GGA-PBEsol predicts that a neutral vacancy on the silver sublattice in Sc6CoAg2 (space group Amm2) (pure-element reservoirs, 27-atom supercell) has a defect formation energy of 1.38 eV.
r²SCAN gives In substituting for Zr in ZrO2 (space group Pca21) (1 in 8) a cell length a of 5.271 Å, a cell length b of 5.105 Å, a cell length c of 5.136 Å, an avg. dopant–NN distance (7 neighbors) of 2.235 Å and a ΔV_atom/V_atom of 1.085 %.
HSEsol gives the (010) surface of ordered GaP0.4Sb0.6 (space group Imm2) (10.3 Å slab) a theoretical lowest direct bandgap of 1.140 eV. In the lab, GaP0.4Sb0.6 (alloy, zinc blende, F-43m) shows a band gap of 1.04 eV (film, 300 K, spectroscopic ellipsometry).
r2SCAN+rVV10 predicts that Pt7SbS8 (space group P1) (far pair) has a defect pairing energy (negative when pairing is favourable) of 0.551 eV.
rVV10 gives lead incorporated on the tin sublattice in Hf2SnS3Se3 (space group P3m1) (on 1 of 4 sublattice sites) a substitutional energy of 1.14 eV.
vdW-DF-cx gives the (110) surface of lanthanum dititanate (La2Ti2O7) (space group C2/m) (11.6 Å slab) a theoretical Eg of 4.05 eV. In experiments on bulk La2Ti2O7 (monoclinic perovskite, P21), the band gap is 3.8 eV.
HSE predicts that SrAuP (space group P-6m2) has a DOS near EF (about ±0.4 eV) of 0.119 states/eV per atom.
sX-LDA gives silver incorporated on the gallium sublattice in hexagonal gallium(II) telluride (on 1 of 16 sublattice sites) a theoretical largest gap near EF of 0.219 eV. As measured, GaTe (P63/mmc) has a smallest direct gap of 1.45 eV (film, optical transmission).
TM gives the (110) surface of Sn2MnTe4 (space group C2/m) (11.7 Å film) a DOS near EF (about ±0.2 eV) of 0.426 states/eV per atom, a spin polarisation in the vicinity of the Fermi level of 10.23 % and a largest atomic spin magnetic moment of 3.792 μB.
HSE gives the (100) surface of ordered Hg0.6Zn0.4Te (space group C2) (10.0 Å slab) a surface energy σ of 0.39 J/m2.
HSE gives vanadium incorporated on the chromium sublattice in Sc2CrH6 (space group Fm-3m) (on 1 of 4 sublattice sites) a theoretical gap between the highest occupied and lowest unoccupied levels of 0.926 eV, a net spin magnetisation per cell of 1 μB and a largest atomic spin magnetic moment of 0.791 μB.
r²SCAN predicts that a neutral hydrogen interstitial defect in BeHg3S4 (space group Cm) (pure-element reservoirs, 32-atom supercell) has a defect formation energy of 0.94 eV.
LDA predicts that rhenium incorporated on the indium sublattice in damiaoite (PtIn2) (on 1 of 16 sublattice sites) has a DOS near EF (about ±0.4 eV) of 0.478 states/eV per atom.
GGA-PBEsol predicts that the (010) surface of BaSr2FeO5 (space group Immm) (5.8 Å slab) has a surface energy σ of 1.23 J/m2.
r²SCAN gives the (10-10) surface of CaPt2In (space group P63/mmc) (7.9 Å slab) a nearest-neighbor distance averaged over all atoms of 2.729 Å, a separation of the film's two opposite outermost atomic planes of 6.287 Å and a separation of the closest pair of atoms of 2.610 Å.
optB88-vdW gives the (10-10) surface of TaWN (space group P31m) (18.0 Å slab) a DOS near EF (about ±0.2 eV) of 0.554 states/eV per atom.
HSE predicts that a neutral scandium-on-aluminum antisite in MgScAlO4 (space group Imma) (supercell size: 28 atoms) has a theoretical largest gap near EF of 5.913 eV and a theoretical gap between the highest occupied and lowest unoccupied levels of 5.913 eV.
GGA-PBEsol gives Zr5GaSn2 (space group I4/mcm) a bulk modulus K of 118 GPa.
HSE12 gives the (010) surface of Rb2Se5 (space group C2/m) (8.5 Å slab) a theoretical lowest direct bandgap of 2.078 eV.
optB88-vdW predicts that a neutral vacancy on the palladium sublattice in BaPd4SnP2 (space group P4/mmm) (pure-element reservoirs, 32-atom supercell) (remark: doubtful: it includes the strain energy of another functional's geometry) has a defect formation energy of 0.79 eV.
GGA-PBEsol gives ScAgSnS4 (space group Imma) a cell volume per atom of 21.6 Å3/atom.
r2SCAN+D3(BJ)-ATM predicts that nitrogen incorporated on the arsenic sublattice (site 6 of 6) in In5GaAs6 (space group P3m1) (on 1 of 18 sublattice sites) has a substitutional energy of 1.19 eV.
rMS-RPBEl predicts that a neutral vacancy on the indium sublattice (4-fold site) in ScIn2S4 (space group Imma) (supercell size: 28 atoms) has a DOS near EF (about ±0.4 eV) of 0.189 states/eV per atom.
PET-MAD-S 1.6 (machine-learned potential) gives tin incorporated on the gallium sublattice in BaRh2GaAs (space group I4mm) (on 1 of 5 sublattice sites) a substitutional energy of 0.40 eV.